Simulation summary

| Compound | Symmetry | Case | experiment | Theory | Remark | Result |
|---|---|---|---|---|---|---|
| YSbTe4 | P-6m2 | at 1.5 GPa | - | PBE | - | volume per atom 32.4 Å3/atom |
| GeSi3O8 | C2 | - | - | B3LYP | - | calculated smallest direct gap 6.940 eV |
| B2 Co1 Fe2 Mn1 | Cm, no. 8 | -0.8% (001) biaxial strain | - | r2SCAN | - | density of states within about 0.2 eV of the Fermi energy 0.527 states/eV per atom; spin polarisation near the Fermi level -51.22 %; largest atomic spin magnetic moment 2.805 μ_B |
| LaFe4P12 | Im-3 | -0.8% uniaxial strain along [111] | unstrained LaFe4P12 (Im-3): volume 14.13 Å³/atom (diffraction) | PET-OMAD-S (machine-learned potential) | - | volume per atom 13.6 Å3/atom |
| Ir1 Sb3 | Im-3, no. 204 | +0.8% [111] uniaxial strain | - | PBE0@PBE | doubtful: the smearing may have much effect on the result | calculated smallest direct gap 1.077 eV |
| C1 Ge3 | P-4m2, no. 115 | - | - | PBEsol | - | lowest optical-branch frequency at the BZ center (negative for an imaginary mode) 58.16 cm-1 |
| C5 Si4 Ta1 | Cm, no. 8 | - | - | PBEsol | - | density of states within about 0.2 eV of the Fermi energy 0.320 states/eV per atom |
| Ba1 Pb1 Se6 V2 | P-6m2, no. 187 | - | - | PW91 | - | density of states within about 0.2 eV of the Fermi energy 0.780 states/eV per atom; spin polarisation near the Fermi level 72.12 %; largest atomic spin magnetic moment 1.067 μ_B |
| ordered Ta0.5Nb1.5CN | Cm, no. 8 | - | - | LDA | - | shortest C–neighbor distance in the first coordination shell 2.098 Å; first-shell C bond distance (max.) 2.158 Å |
| Cr1 N1 | I4/mmm, no. 139 | [110], [001] shear strain component = +1.5% | - | PBEsol | - | total magnetic moment per atom 0.00 Bohr magnetons per atom |
| A15 Zr3Au | - | -2% (110) biaxial strain | - | r2SCAN | - | density of states within about 0.2 eV of the Fermi energy 0.936 states/eV per atom |
| AgCu5I6 | Pm | +1.5% uniaxial strain along [010] | - | PBE | - | calculated smallest direct gap 1.034 eV |
| ordered Ge0.375Si0.625 | P3m1, no. 156 | -1% (0001) biaxial strain | - | PET-MAD-S 1.6 (machine-learned potential) | - | volume per atom 20.7 Å3/atom |
| Pd1 Pt1 Si2 | Pmc2_1, no. 26 | +1.5% strain along the [010] axis, no transverse cell relaxation | - | MACE-MPA-0 (machine-learned potential) | - | strain energy per atom 2.730 meV/atom; applied uniaxial stress (σ > 0 for tension) 3.790 GPa |
| Sn1 Te2 Zn1 | Cm, no. 8 | - | - | PBEsol | - | average Zn-site bond length (6 nearest neighbors) 2.974 Å |
| Heusler Co2MnSb | Fm-3m | - | - | LDA (VWN) | - | average electron speed at the Fermi level 3.091 10⁵ m/s; largest atomic spin magnetic moment 3.339 μ_B |
| Ir2 Ru1 Si6 | I4/mmm, no. 139 | - | - | PET-OMat-S (machine-learned potential) | - | heat of formation -0.43 eV atom⁻¹ |
| ordered Ga0.5Al0.5As0.5Sb0.5 | P3m1, no. 156 | - | - | PBE | - | heat of formation -0.27 eV atom⁻¹ |
| Ba3Si6N4O9 | P3 | -1.5% biaxial strain in the (0001) plane | - | PBEsol | - | volume per atom 13.9 Å3/atom |
| Se4 Sn1 W1 | P2/m, no. 10 | at 3 GPa | - | rev-vdW-DF2 | - | density of states within about 0.2 eV of the Fermi energy 0.397 states/eV per atom |
| Co1 Ni3 Si8 | Pm-3m, no. 221 | -0.5% (111) biaxial strain | - | PBE | - | lattice parameter a 5.395 Å; crystallographic density D_x 4.862 g cm⁻³; mean NN distance 2.323 Å; shortest Ni–neighbor distance in the first coordination shell 2.340 Å; first-shell Ni bond distance (max.) 2.349 Å; out-of-plane strain ε_⊥ for the (111) orientation 0.307 % |
| B4AlNAs4 | R3m | - | - | GFN1-xTB (tight binding) | - | elastic Debye temperature θ_D 639.6 K |
| rock-salt HfN | - | - | - | RPBE | without LO-TO splitting | highest optical phonon frequency at Γ 459 cm-1 |
| Pt1 S2 Se2 Zr1 | - | 2D sheet | - | HSE06@PBE | doubtful | EA 5.02 eV |